| crystal | symmetry | case | experimental value | theory | remark | result |
|---|---|---|---|---|---|---|
| MoN (molybdenum mononitride) | I4/mmm | with the lattice vectors of CrN | - | DFT (r2SCAN) | - | density of states within about 0.4 eV of the Fermi energy 0.666 states/eV per atom; Γ-point frequency of the computational cell's topmost phonon branch 551.3 cm⁻¹ |
| Ti2AuNiAl2 | P-6m2 | - | - | hybrid DFT (HSE06) | - | calculated band gap Eg 0.00 eV |
| C₂H₃AuClN | P2₁/m | - | - | HSE06+D3(BJ) | - | formation enthalpy -0.06 eV atom⁻¹ |
| Si₂CGe | P3m1 | - | - | hybrid DFT (HSE06) | - | calculated band gap Eg 0.00 eV |
| YAlSbAsO8 | I-4m2 | - | - | r2SCAN+D3(BJ)-ATM+SOC | - | calculated band gap Eg 2.33 eV |
| Na₄Ag₂BrCl₅ | Cmmm | - | - | mBEEF | - | cell volume per atom 22.8 A^3/atom |
| Mn₃Pt | Pm3̄m | biaxial ε∥ = +1%, (110) plane | - | AM05 | - | magnetic moment 0.41 Bohr magnetons per atom |
| ZrMoNiSi3 | Amm2 | on the lattice of ZrHfNiSi3 | - | MACE-MPA-0 (machine-learned potential) | - | lowest zone-center optical phonon frequency (negative if imaginary) 114.2 cm⁻¹ |
| NaRhSe₂ | P3̄m1 | - | - | PBEsol+DMFT | - | calculated band gap Eg 0.97 eV |
| PbZnTe₂ | P4̄m2 | - | - | LAK | - | hole eff. mass (directional harmonic avg.) 0.519 m_0 |
| Pd₃Cu₂Ge | Cmmm | uniaxial strain ε = -1% along [010] | - | PET-MAD-S 1.6 (machine-learned potential) | without LO-TO splitting | highest-frequency Γ mode without LO–TO splitting 212 cm⁻¹ |
| Mg2LiNi | P4/mmm | - | - | PET-OMat-S (machine-learned potential) | - | cell volume per atom 15.9 A^3/atom |
| VPtGa | P-62m | - | - | DFT (r2SCAN) | - | formation enthalpy -0.49 eV atom⁻¹ |
| ZnTiN2 | I-42d | +2.25% shear strain between [001] and [100] | - | DFT (r2SCAN) | - | ε(0) 14.5 |
| Be₃HgTe₄ | P4̄3m | biaxial ε∥ = -1.5%, (110) plane | - | DFT (r2SCAN) | without LO-TO splitting | highest-frequency Γ mode without LO–TO splitting 483 cm⁻¹ |
| SiCN2 | Pmn21 | - | - | RPA@r2SCAN | - | ΔE_mix vs. Pnnm CN and Pnnm SiN 250.5 meV per atom |
| CuAu-ordered CuInS2 | P-4m2 | - | CuInS2 (I-42d): formation enthalpy = -221.7 kJ/mol | r2SCAN+SOC | - | formation enthalpy -0.66 eV atom⁻¹ |
| BaScPd2Ga2 | P-3m1 | on the lattice of BaYPd2Ga2 | - | DFT (r2SCAN) | doubtful | free-carrier plasma energy in the c direction 1.659 eV |
| In₂SiBi₂ | C2/m | - | - | hybrid DFT (HSE06) | doubtful | density of states within about 0.2 eV of the Fermi energy 0.391 states/eV per atom |
| TiPd₂ | I4/mmm | - | - | PBEsol+DMFT | - | largest long-lived d-shell local moment in the paramagnetic state 0.148 μ_B; maximum short-time (τ = 0) d-shell moment 1.590 μ_B; quasi-particle mass in units of the bare band mass 1.146 |
| WPtRu | P4/nmm | - | - | DFT-PBEsol | - | B0 306 GPa |
| Ca₂PbI₆ | C2/m | - | - | r2SCAN+rVV10 | - | ⟨dNN⟩ (I site, 3-fold coordination) 3.165 Å |
| FeSi-type PdAl | - | biaxial ε∥ = +2%, (001) plane | - | DFT (r2SCAN) | - | density of states within about 0.2 eV of the Fermi energy 0.255 states/eV per atom; strain energy 9.550 meV per atom; mean in-plane normal stress in the tension-positive convention 5.175 GPa |
| NaMnSb | P4/nmm | - | ordered moment = 4.08 μB (for Mn, at 24 K, by neutron diffraction) | HLE17 | - | largest on-site spin moment 4.385 μ_B |